[r²SCANh] MgCd₂WO₆ [No. 146]: calculated band gap = 3.85 eV
[r²SCAN+U] CuCdFe₄O₈ [No. 8]: largest atomic moment = 3.95 μB, magnetisation = 0.81 T, lead of parallel spins over the best other order = -100 meV per magnetic atom
[r2SCAN meta-GGA] B2 NdTl: volume = 29.4 Å³ per atom [experiment: volume 28.49 Å³/atom (diffraction)]
[r²SCAN+rVV10] Rb₂AlF₅ [No. 123]: density = 3.46 g/cm³, energy above competing phases = 3 meV/atom, cohesive energy = 4.78 eV/atom
[r²SCAN+rVV10] BiMgS₂Cl [No. 62]: volume = 22.4 Å³ per atom
[r2SCAN meta-GGA] Lu2NiBC2 [P4/nmm]: net moment = 0.00 μB per atom
[HSEsol] BaMg₅Sb₄ [No. 160]: calculated least direct gap = 1.01 eV, calculated band gap with spin-orbit coupling = 0.42 eV, density = 4.07 g/cm³, energy above competing phases = 36 meV/atom
[r2SCAN meta-GGA] Lu₁₃Ni₂Al₄ [No. 71], without spin polarization: density = 8.81 g/cm³, cohesive energy = 4.34 eV/atom, states at Fermi level = 0.911 per eV per atom
[r2SCAN meta-GGA] PbThO₃ [No. 11]: volume = 17.5 Å³ per atom
[HSE06 hybrid DFT] GeBrCl [No. 12]: calculated least direct gap = 3.27 eV
[r2SCAN meta-GGA] VCr₄Al₂C₃ [No. 166]: volume = 10.9 Å³ per atom
[r2SCAN meta-GGA] SrLaMnO₄ [No. 107] (remark: the magnetic order is undecided): net moment = 0.57 μB per atom